1. Ca4La2As3O2 [I4/mmm], (101) surface, 8.9 Å film: HSE06 work function 2.40 eV
2. Ti4Cu2O [Fd-3m]: optPBE-vdW density of states within about 0.4 eV of the Fermi energy 0.899 states/eV per atom, degree of spin polarisation around EF -4.19 %, highest spin moment of any atom 0.122 μB
3. monoclinic ordered In₀.₇₅Al₀.₂₅As [Cm], Fe_Al defect (site 2 of 2), 1 in 6: r2SCAN+rVV10 ΔE_sub 1.96 eV
4. (101)-oriented tetragonal AuAg₂S₂ surface [I4/mmm], 7.2 Å film: vdW-DF-C09 work function 5.48 eV
5. (112̄0)-oriented trigonal ScAu₂Zn₂Ga surface [P3̄m1], 8.9 Å film: r2SCAN surface formation energy 1.01 J/m2
6. orthorhombic ordered Hf₀.₂₅Ti₀.₇₅Si [Pmc2₁], neutral Va_Hf defect, 32-atom cell, from the pure elements: PBEsol formation energy 3.53 eV
7. kesterite-type copper zinc silicon sulfide: HSE06 average volume per atom 18.3 A^3/atom; vs experiment: Cu2ZnSiS4 (Pmn21): volume = 18.26 Å³/atom (296 K, diffraction)
8. (101)-oriented tetragonal BaMg₂Bi₂ surface [I4/mmm], 8.8 Å film: PBEsol EA 3.62 eV
9. trigonal La₆RhCo₂ [P3̄1m]: rMS-RPBEl (remark: doubtful: it includes the strain energy of another functional's geometry) ΔEf -0.20 eV/atom
10. rhombohedral GaAlO₃ [R3c]: B1WC average volume per atom 8.9 A^3/atom
11. MgPbSe2 [C2/m], (100) surface, 10.1 Å film: rVV10 IP 4.16 eV
12. Zr2ZnAl [I4/mmm], (100) surface, 10.7 Å film: HISS calculated bandgap 0.00 eV
13. (101̄0)-oriented trigonal Ru₂RhAl₃ surface [P3̄m1], 18.2 Å film: mBEEF work function 4.53 eV
14. (010)-oriented monoclinic LiMgCl₂Br surface [P2₁/m], 5.6 Å film: HSE06 IP 7.90 eV
15. hexagonal Co₃NiCu₂ [P6̄m2]: PBEsol average volume per atom 10.7 A^3/atom
16. hexagonal ZrNb₅N₆ [P6̄m2], neutral Va_Zr defect, 48-atom cell: HSE06 density of states within about 0.4 eV of the Fermi energy 0.185 states/eV per atom
17. trigonal ordered In₀.₂₅Al₀.₇₅As₀.₁₂₅Sb₀.₈₇₅ [P3m1], neutral Va_Sb defect (site 5 of 7), 48-atom cell: LDA (remark: doubtful) net spin magnetic moment per cell 0.294 μB, highest spin moment of any atom 0.070 μB
18. tetragonal SrMgGaGe₂ [I4̄m2]: rev-vdW-DF2 (remark: doubtful: it includes the strain energy of another functional's geometry) ΔEf -0.37 eV/atom
19. BaAg₂GaGe, film with its surfaces parallel to the (100) planes, about 9 Å thick (on the ordered crystal's own axes), with Au for the outermost Ag: r2SCAN (remark: doubtful) density of states within about 0.2 eV of the Fermi energy 0.487 states/eV per atom
20. orthorhombic Cu₃AsS₄ [Pmn2₁], Mo_As defect, 1 in 4: r2SCAN ΔE_sub -1.15 eV
21. (001)-oriented cubic Ti₃Zn₂O surface [P4₁32], 5.1 Å film: PBEsol calculated bandgap 0.00 eV
22. trigonal Zr₆RhSb₂ [P31m], neutral Va_Sb defect, 27-atom cell, from the pure elements: PET-OMat-S (machine-learned potential) formation energy 3.85 eV
23. HfNbTi3C5 [I4mm], (110) surface, 6.6 Å film: r2SCAN surface formation energy 1.67 J/m2
24. trigonal ordered Sn₀.₂₅Ge₀.₃₁₂₅Si₀.₄₃₇₅ [P3m1]: r2SCAN a-axis length 4.086 Å, lattice parameter c 26.98 Å
25. tetragonal SnHg₃Se₄ [I4̄2m], Au_Hg defect (site 2 of 2), 1 in 12: r2SCAN+D3(BJ)-ATM calculated ε(lowest unoccupied) − ε(highest occupied) 0.000 eV
26. tetragonal SrCr₂As₂ [I4/mmm], neutral Cr_As defect, 25-atom cell: PBEsol (remark: not the ground state; doubtful) average displacement of first-nearest-neighbor atoms away from the defect site -0.194 Å, maximum change in position of a host atom 0.482 Å
27. (001)-oriented monoclinic V₂Pd₅ surface [C2/c], 10.4 Å film: PBEsol total magnetic moment per atom 0.24 μB/atom
28. (100)-oriented tetragonal BaIr₂GaSn surface [P4/nmm], 4.4 Å film: WC calculated bandgap 0.00 eV
29. (100)-oriented tetragonal Ag₃SiTe₄ surface [I4̄2m], 12.3 Å film: HSE06 IP 4.99 eV
30. orthorhombic K₃H₂F [Immm]: HSE06 calculated bandgap 4.86 eV
31. MgZn7S5Se3 [Cm]: r2SCAN calculated max. energy gap near EF 2.339 eV, calculated ε(lowest unoccupied) − ε(highest occupied) 2.339 eV
32. (112̄0)-oriented rhombohedral LiAuH₂ surface [R3̄m], 14.1 Å film: HSE06 (remark: doubtful: the k-points may have missed a band edge, or a crossing of bands) EA 3.72 eV